Simulation summary

Pb3NiSc5 (space group P63/mcm) by r²SCAN → shear modulus 44 GPa, Young's modulus 110 GPa
PbZrSc (space group P4/nmm) by r²SCAN → density 7.80 g/cm³, energy above competing phases -22 meV/atom, cohesive energy 4.66 eV/atom, states at Fermi level 0.45 per eV per atom
InCo2Tb2 (space group Cmmm) by r²SCAN → shear modulus 39 GPa, Young's modulus 100 GPa
CuSbS2 (space group Pnma) by r²SCAN with independent particles and HSE06's gap, where absorption reaches 1 per μm (remark: by direct transitions alone, 0.23 eV above the indirect gap) → photon energy at which absorption reaches 1 per μm 1.95 eV
Mo8W (space group I4/mmm) by r²SCAN → bulk modulus 279 GPa
Dy4SrBaO8 (space group Pmc21) by PBE0, of the electrons alone, at long wavelengths → birefringence 0.038, refractive index 1.942
Lu4Ba3O9 (space group R3) by HSE → theoretical band gap 5.0 eV; vs lab value: band gap = 5.64 eV (powder, diffuse reflectance)
Sn4SbSe7 (space group P-3m1) by r²SCAN+rVV10 → net moment 0.0 μB/atom
Al2TeSe2 (space group I41md) by HSE → theoretical band gap 3.3 eV
In4Ba3O9 (space group R32), wavelength: 589 by HSE06 with independent particles → absorption coefficient at 589 nm on HSE06's bands 0 per μm, electronic permittivity by independent particles on HSE06's bands 3.83, Abbe number on HSE06's bands 29.5
TaHfB4 (space group P6/mmm) by r²SCAN → shear modulus 236 GPa, Young's modulus 554 GPa
BeCaO2 (space group P3121) by Boltzmann equation in the hybrid HSE06 → share of the lattice thermal conductivity that is tunnelling between modes at 300 K by the Boltzmann equation in HSE06 5.00 %, ratio of the best direction's lattice thermal conductivity to the worst's at 300 K by the Boltzmann equation in HSE06 1.19, lattice thermal conductivity in its worst direction at 300 K by the Boltzmann equation in HSE06 8.55 W/(m K), mean width of the phonons, as a share of their frequency, at 300 K by the Boltzmann equation in HSE06 1.70 %, mean lattice thermal conductivity in HSE06 at 300 K 9.1 W/(m K)
NiKSbO4 (space group Cm) by Meep, on r²SCAN+U with the gap of HSE06 → wire grid's extinction ratio at 193 nm 11.6 dB, wire grid's transmittance at 193 nm 51 %
HfIn2O5 (space group Pnma), temperature: 300 by Boltzmann equation in the hybrid HSE06 → mean lattice thermal conductivity at 300 K by the Boltzmann equation in HSE06 2.54 W/(m K), lattice thermal conductivity in its worst direction at 300 K by the Boltzmann equation in HSE06 2.04 W/(m K), ratio of the best direction's lattice thermal conductivity to the worst's at 300 K by the Boltzmann equation in HSE06 1.42, mean width of the phonons, as a share of their frequency, at 300 K by the Boltzmann equation in HSE06 6.06 %, share of the lattice thermal conductivity that is tunnelling between modes at 300 K by the Boltzmann equation in HSE06 27.95 %
PtTe (space group R-3m) by r²SCAN → resistivity at 300 K of a square wire 8 nm wide in r2SCAN 23.1 μΩ cm
GaCuGeS4 (space group I-4) by r²SCAN+rVV10 with the gap of HSE06, with independent particles → film's extinction coefficient k at 365 nm 0.82, film's refractive index n at 365 nm 3.28